DFT results

Ni₃PdSi₄ [Pm]
functional: rSCAN
cell volume per atom: 12.7 Å3/atom

SbB5P6 [Amm2], on the lattice of AlB5P6
functional: LDA
density of states within about 0.4 eV of the Fermi energy: 0.279 states/eV per atom

PbPSe₃, isolated sheet
functional: LDA
conduction band minimum below the vacuum level: 4.38 eV

Ag3Zn2 [R-3m]
functional: PET-MAD-S 1.6 (machine-learned potential)
VRH shear modulus G: 24.64 GPa
isotropic Young's modulus in the Voigt–Reuss–Hill (VRH) scheme: 67.53 GPa
single-crystal elastic constant C11: 123.2 GPa
single-crystal elastic constant C12: 74.89 GPa
single-crystal elastic constant C13: 58.51 GPa
single-crystal elastic constant C33: 152.6 GPa

hexagonal tungsten mononitride [P6̄m2]
functional: PBE
K_0: 376 GPa
measured: bulk modulus = 342 GPa (powder, hydrostatic volume compression)

La₂Co₃AuSi₄ [P4̄m2]
functional: SevenNet-0 (machine-learned potential)
cell volume per atom: 16.9 Å3/atom

Pt₂AuAg [P2/m], (001)-plane biaxial strain: -0.75%
functional: EAM (force field)
cell volume per atom: 15.5 Å3/atom

AlIn3O6 [R3], -0.8% biaxial strain in the (11-20) plane
functional: SevenNet-l3i5 (machine-learned potential)
cell volume per atom: 11.8 Å3/atom

carbon dioxide (CO₂) [P6₂22], at 3 GPa
functional: r2SCAN
unit-cell parameter a: 4.228 Å
c: 4.613 Å
ρ: 3.071 g/cm^3
⟨d_NN⟩: 1.380 Å
minimum first-shell distance around C: 1.380 Å
maximum distance from C to its first-shell neighbors: 1.380 Å
measured: CO2 (dry ice, Pa-3) at ambient pressure: density = 1560 kg/m³, or 1.56 g/cm³

TaVO5 [P2/m]
functional: PBE
ρ: 5.635 g/cm^3
⟨d_NN⟩: 1.846 Å
unit-cell parameter a: 7.081 Å
unit-cell parameter b: 3.732 Å
c: 7.363 Å
cell angle beta (conventional cell): 109.1 deg

boron nitride (BN) [Fm3̄m]
functional: rev-vdW-DF2
ρ: 3.831 g/cm^3
⟨d_NN⟩: 1.752 Å
unit-cell parameter a: 3.504 Å
minimum distance from B to any other atom: 1.752 Å
measured: BN (phase not stated): density = 2.27 g/cm³ (theoretical full density, non-cubic form)

SbAlSe₂Te [R3m]
functional: r2SCAN
electron band mass: 0.24 m_e

Sr₂TiNbO₆ [P4/mmm], (110)-plane biaxial strain: +1.2%
functional: WC
calculated E_gap: 0.00 eV

BeZnO2 [Pmn21], -3% biaxial strain in the (001) plane, other dimensions held
functional: PBE
remark: doubtful
E_strain: 23.47 meV per atom

zinc tin nitride (ZnSnN₂) [P6̄m2]
functional: PBE+D3(BJ)
ρ: 6.659 g/cm^3
⟨d_NN⟩: 2.030 Å
unit-cell parameter a: 3.517 Å
c: 4.939 Å
average of the 3 shortest interatomic distances from the Sn site: 2.030 Å

CsOs2O6 [Fd-3m], +1.5% biaxial strain in the (001) plane
functional: PBE
calculated E_gap: 0.00 eV
measured: unstrained CsOs2O6 (β-pyrochlore, Fd-3m): band gap = 0 eV (a metal, no gap)

hexagonal rhenium diboride [P6₃/mmc], uniaxial strain ε = -2% along [11̄00]
functional: LDA
density of states within about 0.2 eV of the Fermi energy: 0.218 states/eV per atom

WMoIr2Co4 [Amm2]
functional: PBEsol
unit-cell parameter a: 4.145 Å
unit-cell parameter b: 5.266 Å
c: 9.054 Å
ρ: 15.12 g/cm^3
⟨d_NN⟩: 2.538 Å
minimum first-shell distance around Ir: 2.539 Å

Pb4SSe2Te [C2/m]
functional: PBE
remark: doubtful: it includes the strain energy of another functional's geometry
formation energy from the elements: -0.50 eV per atom

HfZr₃O₈ [P4̄2m], (110)-plane biaxial strain: -1%
functional: GW (G0W0 from PBEsol)
calculated E_gap: 5.72 eV

strontium titanate (SrTiO₃) [R3m]
functional: GW (G0W0 from PBE)
calculated min. direct gap: 4.243 eV
measured: SrTiO3 (perovskite, Pm-3m): smallest direct gap = 3.75 eV (ellipsometry)

4H-germanium [P6₃/mmc]
functional: PBEsol
unit-cell parameter a: 4.005 Å
c: 13.13 Å
ρ: 5.290 g/cm^3
⟨d_NN⟩: 2.451 Å
measured: a = 3.99, c = 13.107 Å (4-layer polytype, powder X-ray diffraction refinement); Ge (cubic, Fd-3m): density = 5.323 g/cm³ (298 K)

MgAlCH [P4/mmm], uniaxial strain ε = +0.75% along [110]
functional: PBEsol
remark: without LO-TO splitting
maximum zone-center phonon frequency (no LO-TO splitting): 919 1/cm

ScNbO4 [P-4m2]
functional: B3LYP
calculated E_gap: 3.55 eV
measured: ScNbO4 (monoclinic wolframite-type, P2/c): band gap = 4.8 eV (powder, UV-vis diffuse reflectance)